First-principles data

Formula  Space group  Case  Theory  Remark  Result  lab value
rhombohedral YSc2In2N5  R3m, No. 160  +3% (0001) biaxial strain  PET-MAD-S 1.6 (machine-learned potential)  -  volume 13.0 Å³ per atom  -
HfZrSiGeTe8  -  sheet, +2% uniaxial strain along the shortest lattice vector, other dimensions fixed  revPBE  -  ionization potential 4.81 eV  -
BPO4  I222  +3% uniaxial strain along [100]  PBE+D3(BJ)  -  mean electron mass 0.59 electron masses  -
monoclinic SnGeSi2O8  C2, No. 5  -1.6% uniaxial deformation along [100]  HSE06@PBE  -  calculated smallest direct gap 5.343 eV  -
monoclinic Lu2Si2O7  P21/m, No. 11  -  HSE06  -  calculated band gap 6.86 eV  Lu2Si2O7 (C2/m): optical gap 7.15 eV (10 K, exciton peak in synchrotron VUV luminescence excitation)
rhombohedral InAlSb2  R3m, No. 160  -  RPBE+D3  doubtful: it includes the strain energy of another functional's geometry  energy relative to the F-43m structure -1.22 meV/atom  -
monoclinic Be2LiZnAl2  Pm, No. 6  -  PBE  -  density of states within about 0.4 eV of the Fermi level 0.216 states/eV per atom  -
trigonal Mo4SSe7  P3m1, No. 156  -  LDA  doubtful: it includes the strain energy of another functional's geometry  energy of formation -0.77 eV per atom  -
tetragonal BaTiGe  P4/nmm, No. 129  -  PBE  -  volume 32.3 Å³ per atom  -
orthorhombic Sr2Si  Pnma, No. 62  -  r2SCAN  -  calculated smallest direct gap 0.623 eV  -
tetragonal MgHgSe2  P-4m2, No. 115  -  HSEsol  -  calculated smallest direct gap 1.514 eV  -
rhombohedral IrCo3Si4  R3, No. 146  -2% (0001) biaxial strain  GFN1-xTB (tight binding)  -  energy relative to the unstrained cell 8.503 meV/atom; mean in-plane stress, positive in tension -5.619 GPa  -
monoclinic Ag2CuAl  P2/m, No. 10  -  PBEsol+D3  doubtful: it includes the strain energy of another functional's geometry  energy relative to the Cm order with 100% unlike pairs 13.15 meV/atom  -
trigonal Al3P2As  P3m1, No. 156  +1.5% (10-10) biaxial strain  GFN1-xTB (tight binding)  without LO-TO splitting  top optical phonon 396 cm⁻¹  -
orthorhombic Cu2ZnPbS4  Pmn21, No. 31  -  PET-OMAD-S (machine-learned potential)  -  shear modulus (Hill average) 22.27 GPa; Young's modulus (Hill average) 60.25 GPa; energy relative to the I-4 structure 7.35 meV/atom; Poisson's ratio (Hill average) 0.353; longitudinal speed of sound in a polycrystal 4.242 km/s; transverse speed of sound in a polycrystal 2.023 km/s  -
hexagonal Ru3Co  P-6m2, No. 187  -  LDA  -  density of states within about 0.2 eV of the Fermi level 0.972 states/eV per atom; mean Fermi velocity 4.420 10⁵ m/s; spin polarisation near the Fermi level -4.95 %; largest spin moment on one atom 0.985 μB  -
trigonal Sn2Ge5Si5  P3m1, No. 156  +1% uniaxial deformation along [11-20]  GFN1-xTB (tight binding)  -  volume 24.6 Å³ per atom  -
GeSSe  -  sheet, in-plane ε_xx = ε_yy = +1.5%  LDA  doubtful  electron affinity 6.04 eV  -
rutile-type SiO2  -  -  AM05  -  energy of formation -2.72 eV per atom  formation enthalpy -874.4 kJ/mol (stishovite, 298 K)
hexagonal Cd2Br3I  P-6m2, No. 187  -  PBE  -  calculated band gap 0.19 eV  -
monoclinic HfTiGe2  P21/m, No. 11  -  SevenNet-l3i5 (machine-learned potential)  -  volume 17.4 Å³ per atom  -
hexagonal BaS  P63/mmc, No. 194  NiAs-type before relaxation  PBE+D3(BJ)  -  calculated band gap 2.27 eV  BaS (Fm-3m): band gap 3.88 eV
tetragonal ScInN2  P4/mmm, No. 123  +3.6% [110] uniaxial strain, lateral dimensions fixed  GW (G0W0@PBE)  -  calculated band gap 0.46 eV  -
tetragonal In2GaAs3  I-4m2, No. 119  -  PBE  -  volume 27.6 Å³ per atom  -
trigonal InGaAl4N6  P3m1, No. 156  +1.6% (11-20) biaxial strain  PBEsol  -  hole mass (harmonic mean over directions) 0.714 m_e; energy relative to the unstrained cell 6.566 meV/atom; mean in-plane stress, positive in tension 5.854 GPa  -
tetragonal Ti2WMoAl12  I4/mmm, No. 139  external pressure of 3 GPa  LAK  -  density of states within about 0.4 eV of the Fermi level 0.230 states/eV per atom  -
tetragonal Li2ZnOSe  P4/mmm, No. 123  +2.4% [100] uniaxial strain, lateral dimensions fixed  r2SCAN  -  calculated smallest direct gap 0.822 eV  -
orthorhombic CsCu2F3  Cmcm, No. 63  -  WC  without LO-TO splitting  top optical phonon 468 cm⁻¹  -
tetragonal SmLaSb2Te2  P4mm, No. 99  +0.75% (100) biaxial strain  PET-OMat-S (machine-learned potential)  -  volume 30.7 Å³ per atom  -
orthorhombic GeSi3O8  Immm, No. 71  under biaxial strain of +1.5% in the (001) plane, other dimensions fixed  rigid-ion Morse (force field)  -  energy relative to the unstrained cell 9.040 meV/atom; mean in-plane stress, positive in tension 10.80 GPa  -
hexagonal Li2Pd  P6/mmm, No. 191  -  PBE  -  energy of formation -0.38 eV per atom  -
orthorhombic WMo2VS8  Imm2, No. 44  -  r2SCAN+D3(BJ)  -  volume 17.7 Å³ per atom  -